DFT results

rock-salt strontium selenide (Fm-3m), geometry: r2SCAN-rVV10 | G0W0 from HSE06 | computed VBM–CBM gap: 4.17 eV [experiment: band gap = 3.81 eV (NaCl type, single crystal, 2 K, indirect, X conduction band to Γ valence band)]
Bi2O2Se (I4/mmm) | DFT-LDA | V/N: 17.8 Å^3/atom [experiment: volume = 18.49 Å³/atom (diffraction)]
Ruddlesden-Popper Ba3Zr2S7 (P42/mnm) | HSE06+D3 | lattice parameter a: 7.021 Å | cell parameter along the c axis: 24.954 Å [experiment: a = 7.079, c = 25.437 Å (n=2 Ruddlesden-Popper, with octahedral rotation, single crystal, single-crystal X-ray diffraction)]
GaCl3 (gallium trichloride) (C2/m) | optB86b-vdW | V/N: 28.7 Å^3/atom [experiment: volume = 29.31 Å³/atom (diffraction)]
Ba2BiFeS5 (Pnma) | BLYP | V/N: 29.6 Å^3/atom [experiment: volume = 26.52 Å³/atom (293 K, diffraction)]
LiSrAl3N4 (strontium lithium nitridoaluminate) (P-1) | optB88-vdW | V/N: 11.6 Å^3/atom
BiTeI (bismuth telluroiodide) (P3m1) | rVV10 | V/N: 39.4 Å^3/atom
Pb7O4(BO3)Br3 (C2/c) | revPBE+D3 | computed minimum vertical gap between the valence and conduction bands: 1.87 eV
B6O (boron suboxide) (R-3m) | DFT-LDA | lattice parameter a: 5.325 Å | cell parameter along the c axis: 12.147 Å [experiment: a = 5.385, c = 12.32 Å (rhombohedral, alpha-boron related, hexagonal setting, powder X-ray diffraction)]
Eu3S4 (europium(II,III) sulfide) (I-43d) | rev-vdW-DF2 | lattice parameter a: 8.503 Å [experiment: a = 8.537 Å (Th3P4 type)]
copper aluminate spinel | r2SCAN meta-GGA | V/N: 9.3 Å^3/atom [experiment: volume = 9.40 Å³/atom (diffraction)]
NaAl11O17 (P63/mmc) | PBE0 | computed VBM–CBM gap: 7.23 eV [experiment: band gap = 6.0 eV (β-alumina)]